DFT results

- C10H10N2O2 [P2_1/c, #14]: r2SCAN+rVV10 enthalpy of formation -0.16 eV/atom
- Ca2InGa2 [Cmmm, #65]: r²SCAN Ga 4p electron count per atom (filled states) 2.6, occupied Ga 4p band centre relative to E_F -2.49 eV
- KV10S16 [P2/c, #13]: r²SCAN DOS at E_F 0.10 per eV per atom
- CaYCuSe3 [P2_1/m, #11]: r²SCAN Y 4d electron count per atom (filled states) 1.9, Cu 3d electron count per atom (filled states) 9.8, Cu 3d-band center vs. VBM (occupied states) -2.12 eV, Se 4p electron count per atom (filled states) 5.0, Se 4p-band center vs. VBM (occupied states) -3.07 eV
- La3Ru2Ga9 [Immm, #71]: r²SCAN N_5d(E_F) of La in states/(eV·La atom) 0.26, N_4f(E_F) of La in states/(eV·La atom) 0.064, N_4d(E_F) of Ru in states/(eV·Ru atom) 0.53, N_4s(E_F) of Ga in states/(eV·Ga atom) 0.014, N_4p(E_F) of Ga in states/(eV·Ga atom) 0.14
- Zr2Fe [C2/m, #12]: r²SCAN cell volume per atom 19.2 Å³/atom [measured: Zr2Fe (I4/mcm): volume 19.01 Å³/atom (diffraction)]
- BiSeAt [P3m1, #156]: r2SCAN+rVV10 shifted to the HSE06 gap n(0) 3.41, high-frequency dielectric constant 11.6, refractive index at 589 nm 4.56, double refraction at long wavelengths 0.205, refractive-index anisotropy at 589 nm 0.747, direct absorption edge (α = 1 μm⁻¹) 1.93 eV
- Mg4Ni2Sn5 [P2/m, #10]: r²SCAN interband imaginary permittivity ε″ at 3 eV 12, interband imaginary permittivity ε″ at 5 eV 4.3
- BaPtP2 [P2/m, #10]: r²SCAN closest P–P contact distance 2.26 Å, d_NN(Pt–P) 2.40 Å, d_NN(Ba–P) 3.19 Å
- Ba3CuGa2 [C2/c]: r²SCAN enthalpy of formation -0.32 eV/atom
- BaSr2AsN [P4/mmm, #123]: r2SCAN+rVV10 N 2p electron count per atom (filled states) 4.9, occupied N 2p band centre relative to E_F -1.63 eV
- Rb3TlOs2O8 [P-3m1, #164]: HSE calculated band gap 2.36 eV